Calculated properties

PET-OMat-S (machine-learned potential) run on AgInAu2Sn [P3m1], +2.4% biaxial strain in the (10-10) plane finished: volume per atom = 22.9 Å³ per atom
GGA-PBEsol run on Sr2HfSnO6 [P4/mmm] finished: calculated minimum direct band gap = 2.994 eV
GGA-PBE run on Na2In2GeS6 [Cc], uniaxially strained by +1.5% along [100] finished: distance from Na to its farthest first-shell neighbor = 3.156 Å, average transverse strain = -0.621 %
GFN1-xTB (tight binding) run on Ga2AlAs3 [Imm2] finished: min. optical phonon freq. at Γ (imag. as negative) = 60.41 cm⁻¹
HSE06@PBE run on BiSbSe2Te, sheet, +1% biaxial strain in its plane finished: calculated band gap = 1.25 eV
r²SCAN run on silver perrhenate [I41/a], biaxially strained by +3.6% in the (100) plane, cell otherwise fixed (remark: doubtful) finished: mh* (harmonic average over directions) = 2.505 m_e
GGA-PBE run on ScGa2AlO6 [R3] finished: electron effective mass m* = 0.36 m_e
PBE+U run on LiLa3MnO7 [P21/m] finished: net magnetization = 0.00 μB per atom
GGA-PBEsol run on HfCoPtSi2 [I-4m2] finished: total density of states (TDOS) at EF = 0.536 states/eV per atom
LAK run on Cd5ZnS5Se [P3m1] finished: calculated minimum direct band gap = 1.664 eV
GGA-PBEsol run on ScAuGe [P63mc], (11-20) biaxial strain, ε = +3% (remark: doubtful: the average over energy may be far from the value at the Fermi level itself, and can even change the other way) finished: N(E) within ~0.2 eV of EF = 0.333 states/eV per atom
PBE0@PBE run on cubic barium stannate [Pm-3m], under uniaxial strain of +1% in the [111] direction, other dimensions fixed finished: calculated minimum direct band gap = 3.579 eV; vs experiment: unstrained BaSnO3 (cubic perovskite, Pm-3m): smallest direct gap = 3.57 eV (single crystal, 300 K, STEM-EELS)
r²SCAN run on In2Al3P4As [R3m] finished: low-frequency dielectric constant = 10.7
rev-vdW-DF2 run on PdCuSnBi [P3m1], at the lattice parameters of AuCuSnBi finished: N(E) within ~0.2 eV of EF = 0.456 states/eV per atom
r²SCAN run on CoRu [Cmcm] (remark: doubtful: it includes the strain energy of another functional's geometry) finished: E_f = 0.29 eV/atom
PET-MAD-S 1.6 (machine-learned potential) run on NbPF [Cmmm] finished: E_f = -1.29 eV/atom
PET-MAD-S 1.6+D3(BJ) (machine-learned potential) run on ordered Mg0.25Cd0.25Zn0.5Se [Pm], (001) biaxial strain, ε = +1.6% finished: strain-induced change in total energy = 3.521 meV per atom, direction-averaged in-plane stress σip (positive for tension) = 1.441 GPa
GGA-PBEsol run on LiH2OCl [Cmcm] (remark: doubtful) finished: mh* (harmonic average over directions) = 1.341 m_e
GGA-PBE run on Ta3CN2 [Amm2], (001) biaxial strain, ε = -1% finished: cell parameter a = 2.906 Å, unit cell dimension b = 9.140 Å, c = 5.260 Å, ρ_calc = 13.86 g/cm³, average nearest-neighbor distance = 2.096 Å, shortest bond length from Ta to its first coordination sphere = 2.044 Å
optB86b-vdW run on Si5Ge3Sn2 [R3m] finished: calculated band gap = 0.00 eV
PW91 run on ordered Ba0.5Sr0.5TiO3 [Cm], uniaxially strained by -1% along [100] finished: calculated band gap = 1.90 eV; vs experiment: Ba0.5Sr0.5TiO3 (alloy, Pm-3m): optical gap = 3.05 eV (film, spin-coated at 5500 rpm on Si, annealed at 850 C, Tauc plot from reflectance)
r²SCAN run on nickel [Fm-3m], FM spin arrangement finished: net magnetization = 0.73 μB per atom; vs experiment: Ni (fcc, Fm-3m): saturation moment per atom = 0.61 μB
GGA-PBE run on MnCu5 [P2/m], uniaxially strained by +1.5% along [001] finished: cell parameter a = 4.465 Å, unit cell dimension b = 2.594 Å, c = 6.443 Å, ρ_calc = 8.293 g/cm³, average nearest-neighbor distance = 2.578 Å, shortest bond length from Cu to its first coordination sphere = 2.576 Å
PBE+D3(BJ) run on 1T-vanadium disulfide, at the lattice parameters of TaS2 finished: net magnetization = 0.30 μB per atom
RPBE run on infinite-layer CaCuO2 finished: N(E) within ~0.2 eV of EF = 0.188 states/eV per atom, Fermi velocity averaged over the Fermi surface = 6.419 10⁵ m/s
GGA-PBEsol run on ZrNi2 [Fd-3m] finished: ρ_calc = 8.533 g/cm³, average nearest-neighbor distance = 2.570 Å, cell parameter a = 6.874 Å, mean bond length between the Ni site and its 6 nearest neighbours = 2.430 Å; vs experiment: a = 6.925 Å (MgCu2 type (C15))
GGA-PBEsol run on MgCd3Zn4O8 [P3m1], -1% biaxial strain in the (0001) plane finished: perpendicular strain ε⊥ along the (0001) normal = 1.046 %
GGA-PBEsol run on scandium tantalate [P-4m2] (remark: without LO-TO splitting) finished: highest-frequency Γ mode without LO–TO splitting = 682 cm⁻¹
GGA-PBEsol run on wurtzite InP [P63mc], -2% biaxial strain in the (0001) plane finished: cell parameter a = 4.060 Å, c = 6.879 Å, ρ_calc = 4.932 g/cm³, average nearest-neighbor distance = 2.512 Å, shortest bond length from In to its first coordination sphere = 2.512 Å, distance from In to its farthest first-shell neighbor = 2.537 Å; vs experiment: InP (P63mc): a = 4.142, c = 6.801 Å (nanostructure, X-ray diffraction); unstrained InP (F-43m): density = 4.81 g/cm³
GGA-PBEsol run on NbWSi4 [P21/m], (001) biaxial strain, ε = +1.2% finished: volume per atom = 14.2 Å³ per atom
GGA-PBEsol run on La2Ti2O7 [Cmc21], -3.6% uniaxial strain along [010] finished: mh* (harmonic average over directions) = 2.009 m_e, strain-induced change in total energy = 10.14 meV per atom, σ (uniaxial, tension positive) = -7.328 GPa
GGA-PBE run on ordered Sn0.5Ge0.5O2 [P-421m] (remark: doubtful: it includes the strain energy of another functional's geometry) finished: E_f = -1.58 eV/atom